Crystal	Space group	System	Theory	Remark	Result	experimental value
CuNCO	Cmcm	-	r2SCAN+rVV10	-	density 3.530 g/cm³; mean nearest-neighbor separation 1.381 Å; lattice parameter along the a axis 4.003 Å; b-axis lattice constant 9.965 Å; lattice constant c 4.980 Å; average distance from the Cu site to its 2 nearest neighbors 1.930 Å	-
Hg7Se6Te	R3m	-	SevenNet-l3i5 (machine-learned potential)	-	atomic volume 32 Å^3/atom	-
ordered W0.5Mo0.5S1.5Se0.5	-	sheet, -2% uniaxial strain in its plane, at right angles to a shortest lattice vector	PBEsol	doubtful	conduction-band effective mass 0.64 mₑ	-
Pt	Fm-3m	-	PBEsol	-	elastic constant C44 80.78 GPa; VRH Poisson's ratio 0.391; speed of sound (longitudinal, polycrystalline) 4.204 km s⁻¹; transverse wave speed c_T in a polycrystalline solid 1.776 km s⁻¹; θ_D from the mean sound velocity 242.4 K	C44 73.4 GPa (single crystal, 300 K, inelastic X-ray scattering), Poisson's ratio 0.38 (fcc), longitudinal speed of sound 3.96 km/s (polycrystal, 293 K), transverse speed of sound 1.747 km/s (cubic, 0 K), Debye temperature 240 K (fcc)